We ran HISS on TiWGe4 (F222) and found that its computed energy gap is 0.00 eV. We ran HSE06+D3 on HfS2 (R-3m) (+1% uniaxial strain along [0001], other dimensions held) and found that its computed energy gap is 1.87 eV. In the lab, unstrained HfS2 (P-3m1) shows a band gap of 1.7 eV. When CaGa2TiO6 (R3) is calculated with r2SCAN+D3(BJ)-ATM, the computed energy gap is 3.69 eV. We ran r2SCAN on BaOsO3 (Pm-3m) (at 12 GPa) and found that its computed energy gap is 0.00 eV. Experimentally, BaOsO3 (Pm-3m) at ambient pressure has a band gap of 0 eV (a metal, no gap). When MgSn2S2Se (Immm) is calculated with r2SCAN0, the computed energy gap is 1.23 eV. When Sc4InAl (P-6m2) is calculated with HSE06, the computed energy gap is 0.00 eV. When TiMo3CN3 (P3m1) is calculated with OFR2, the computed energy gap is 0.00 eV. When CuGeTe (Pmn21) (on the lattice of PdGeTe) is calculated with PBEsol, the computed energy gap is 0.00 eV. We ran GW (G₀W₀@PBEsol) on Fe (Fm-3m) (remark: doubtful) and found that its computed energy gap is 0.00 eV. Experimentally, Fe (Im-3m) has a band gap of 0 eV (a metal, no gap). When cubic GeTe (Fm-3m) is calculated with LDA (remark: doubtful: the gap is so narrow that the bands may be crossed or inverted), the computed energy gap is 0.10 eV. As measured, GeTe (amorphous) has an optical gap of 0.7 eV (298 K, Tauc extrapolation, optical absorption). We ran PBEsol+SOC on VCuAs (P4/nmm) and found that its computed energy gap is 0.00 eV. We ran rVV10 on Hf2PS2 (R-3m) and found that its computed energy gap is 0.00 eV. When ZrMoSi (P-62m) is calculated with HSE06, the computed energy gap is 0.00 eV. When In2AlGaSbAs3 (Cm) is calculated with B3PW91, the computed energy gap is 1.06 eV. We ran RS-DDH on SrLaNO (R3m) and found that its computed energy gap is 2.97 eV. We ran HSE06 on Pd5Pt3Si4 (I-42m) and found that its computed energy gap is 0.00 eV.